Simulation summary

formula & symmetry & system & functional & remark & result & lab value \\
\hline
α-ThSi2-type LaGe2 & I41/amd & +0.5% uniaxial strain along [001] & DFT-r2SCAN & - & lowest ω$_{opt}$(Γ) (< 0 if imaginary) 59.30 cm-1 & - \\
Mg$_{2}$SnGeN$_{4}$ & Pmn2$_{1}$, #31 & -1.5% axial strain along [100] at fixed cross-section & r2SCAN+D3(BJ)-ATM & - & mean high-frequency relative permittivity 5.057; directionally averaged long-wavelength refractive index 2.249 & - \\
L10 CoPt & P4/mmm & - & HSEsol & doubtful: the cell isn't fully relaxed & magnetic moment per atom 1.37 Bohr magnetons per atom & net moment 1.2 μB/atom \\
Hf$_{2}$SiGe & Pmn2$_{1}$, #31 & - & DFT (LDA) & doubtful: it includes the strain energy of another functional's geometry & E$_{form}$ -0.80 eV atom⁻¹ & - \\